First-principles data

At the r²SCAN level, NaBiO3 (sodium bismuthate) (space group R3c, no. 161) (remark: without LO-TO splitting) shows a highest phonon wavenumber at q = 0 (without LO–TO splitting) of 652 cm^-1. According to PET-OMAD-S (machine-learned potential), Li2Be2CSe (space group P4mm, no. 99) (remark: doubtful: it includes the strain energy of another functional's geometry) has an E_form of -0.32 eV atom⁻¹. At the PET-MAD-S 1.6 (machine-learned potential) level, In2TeS (space group Cm) shows an E_form of -0.53 eV atom⁻¹. According to LDA, In2SeS (space group P63mc) has an electron band mass of 0.08 mₑ. At the GGA-PBEsol level, zinc-blende SiGe ((110) in-plane biaxial strain of -0.8%) shows a theoretical band gap Eg of 0.35 eV. As measured, Si0.5Ge0.5 (alloy, amorphous) has an optical gap of 1.45 eV (film, hydrogenated a-Si,Ge:H, about 50 at.% Ge, glow discharge, Tauc plot). According to MACE-MPA-0 (machine-learned potential), Ti4CN3 (space group Cmmm, no. 65) (+3.6% [001] uniaxial strain, lateral dimensions fixed) has a strain energy Es of 19.14 meV atom⁻¹ and a uniaxial tensile stress (negative in compression) of 16.93 GPa. According to LDA, alpha-gallium nitride has a V/N of 11.2 A^3/atom. Measurements on GaN (P63mc) find a volume of 11.52 Å³/atom (diffraction). At the r²SCAN level, SnSi2 (space group P3m1, no. 156) shows a theoretical band gap Eg of 0.24 eV. At the GGA-PBE level, rhombohedral BiAlO3 ((0001) in-plane biaxial strain of -1%) shows a V/N of 11.3 A^3/atom. According to WC+SOC, CsCl-type ruthenium aluminide ((111) in-plane biaxial strain of -0.75%) has a theoretical band gap Eg of 0.00 eV. As measured, unstrained RuAl (Pm-3m) has a band gap of 0 eV (metallic, no gap). At the r²SCAN+rVV10 level, AuScSe2 (space group P3m1) shows a theoretical minimum direct band gap of 0.184 eV. According to optB88-vdW, NaZn2Al2 (space group I4/mmm, no. 139) (remark: doubtful: it includes the strain energy of another functional's geometry) has an E_form of 0.07 eV atom⁻¹.